DFT results

GeS4Se4SiSn2, 2D slab
functional: DFT (PBE)
E_vac − E_CBM: 5.6 eV

Ga3SbAs2 (P3m1), (11-20) surface, 6.3 Å film
functional: DFT (PBE)
E_vac − E_CBM: 4.6 eV

stibnite antimony(III) sulfide, 2D slab, 2 layers
functional: HSE06@PBE
E_vac − E_CBM: 3.9 eV

KNO3 phase IV (Pnma), (010) surface, 7.9 Å film
functional: PBE+D3(BJ)
E_vac − E_CBM: 3.6 eV

orthorhombic lithium tantalate (LiTaO3) (Cmcm), (1 0 0) surface plane, 13.2 Å film
functional: DFT (PBEsol)
E_vac − E_CBM: 4.1 eV

(1 0 0) orthorhombic ordered In0.5Ga0.5P surface (Pmn2_1), 8.0 Å film
functional: HSE06@PBE
E_vac − E_CBM: 3.5 eV

(11-20) trigonal AsGeHgN surface (P3m1), 5.8 Å film
functional: PBEsol+D3(BJ)
E_vac − E_CBM: 4.8 eV

α-tin(II) selenide (Pnma), 2D slab, 2 layers
functional: HSE06 hybrid DFT
E_vac − E_CBM: 3.4 eV
experiment: SnSe (orthorhombic (GeS-type, Pnma)): electron affinity = 4.03 eV ((100) face, photoemission plus optical absorption)

(1 0 0) orthorhombic As2In3N surface (Imm2), 6.0 Å film
functional: WC
E_vac − E_CBM: 4.3 eV

tetragonal zinc dichloride (ZnCl2) (P4_2/nmc), 2D slab, 5 layers
functional: vdW-DF-cx
E_vac − E_CBM: 3.8 eV

(1 0 0) rutile titania surface, 11.5 Å film
functional: RPBE
E_vac − E_CBM: 5.4 eV
experiment: TiO2 (rutile, P42/mnm): electron affinity = 4 eV

SSe5Sn3, neutral vacant Se site (site 2 of 5) in a sheet, 27-atom cell
functional: DFT (PBE)
remark: doubtful
E_vac − E_CBM: 4.7 eV